DFT-HSE06 gives NaMgBO3 in C2/c a mean atomic volume of 10.0 Å^3/atom. When it is measured, the volume is 10.02 Å³/atom (295 K, diffraction). DFT-r2SCAN predicts that NiMnO2 in R-3m has a mean atomic volume of 9.8 Å^3/atom. r²SCAN+D3 gives portlandite (hydrated lime) a mean atomic volume of 10.5 Å^3/atom. Measurements on Ca(OH)2 (P-3m1) find a volume of 11.04 Å³/atom (diffraction). r²SCAN+U gives barium monoferrite in I-4 a mean atomic volume of 17.3 Å^3/atom. Experimentally, BaFe2O4 (Cmc21) has a volume of 15.47 Å³/atom (diffraction). DFT-r2SCAN predicts that Zr2TiAg2 in I4/mmm has a mean atomic volume of 19.4 Å^3/atom. r²SCAN+rVV10 gives sodium barium orthovanadate in P3m1 a mean atomic volume of 15.1 Å^3/atom. DFT-r2SCAN gives Mn3V3O8 in C2/m a mean atomic volume of 10.9 Å^3/atom. DFT-r2SCAN gives erbium trichloride in Pnma a mean atomic volume of 24.4 Å^3/atom. DFT-r2SCAN gives Li2Th3Sb2O4 in R-3m a mean atomic volume of 19.4 Å^3/atom. DFT-PBE predicts that Ta3Nb3InSn in R3 has a mean atomic volume of 18.9 Å^3/atom. rev-vdW-DF2 gives ThN2Br2 in Immm a mean atomic volume of 25.0 Å^3/atom. r²SCAN+rVV10 predicts that Mg9Bi8 in R3m has a mean atomic volume of 29.1 Å^3/atom. r²SCAN+U predicts that LiFeSiO4 in Pc has a mean atomic volume of 11.9 Å^3/atom. r²SCAN+U gives Sr2CrGeO6 in P4/mmm a mean atomic volume of 11.1 Å^3/atom. r²SCAN+U gives BaMoO3 in Fm-3m a mean atomic volume of 13.7 Å^3/atom. r²SCAN+rVV10 predicts that RbRa2Br5 in I4/mcm has a mean atomic volume of 36.8 Å^3/atom.